First-principles data

Q: What does r²SCAN give for LiAc₂I₃ in I4/mmm?
A: The E_f is -1.20 eV per atom.

Experiment gives FeAsO4 (P21/c) a formation enthalpy of -899 kJ/mol (298.15 K, calorimetry).
Task: estimate the r²SCAN result for FeAsO₄ in C222₁.
Answer: E_f -1.43 eV per atom

In the lab, Bi2S3 (Pnma) shows a formation enthalpy of -143.1 kJ/mol (298 K, tabulated standard enthalpy of formation).
Q: What does r²SCAN+rVV10 give for Bi2S3 in P63mc?
A: The E_f is -0.42 eV per atom.

Task: estimate the rev-vdW-DF2 result for Sr₄Sm₄Ga₃AlO₁₆ in P1̄.
Answer: E_f -2.99 eV per atom

Task: estimate the r²SCAN result for CoBe₃Zn₂ in R3̄m.
Answer: E_f -0.09 eV per atom

Task: estimate the r²SCAN result for NaLa(CN₂)₂ in I422.
Answer: E_f -0.80 eV per atom

Q: What does r²SCAN give for Li15GdCO7 in Cm?
A: The E_f is -1.57 eV per atom.

Task: estimate the rev-vdW-DF2 result for CO₂ in Pnma.
Answer: E_f -1.35 eV per atom

Q: What does r²SCAN give for ScNb₃C₃ in I4₁32?
A: The E_f is -0.70 eV per atom.

Q: What does HSE give for BaSi₃O₇ in P2₁?
A: The E_f is -3.00 eV per atom.

Task: estimate the r²SCAN+U result for Mg₂₄Zn₄CrV₃O₃₂ in P4/mmm.
Answer: E_f -2.73 eV per atom

Task: estimate the r²SCAN+D4 result for TaTe₂ in C2/m.
Answer: E_f -0.42 eV per atom

Q: What does r²SCAN+rVV10 give for Cd₅Al₄S₁₁ in C2?
A: The E_f is -1.00 eV per atom.

Task: estimate the r²SCAN result for Li2HfTiAl4 in P4/mmm.
Answer: E_f -0.29 eV per atom

Measurements on UOF4 (phase not stated) find a formation enthalpy of -1924.6 kJ/mol (298.15 K).
Task: estimate the HSE06+D3 result for UOF4 in Cmc21.
Answer: E_f -3.27 eV per atom

Q: What does r²SCAN give for KZr4Ni2P3Te2 in R-3m?
A: The E_f is -1.28 eV per atom.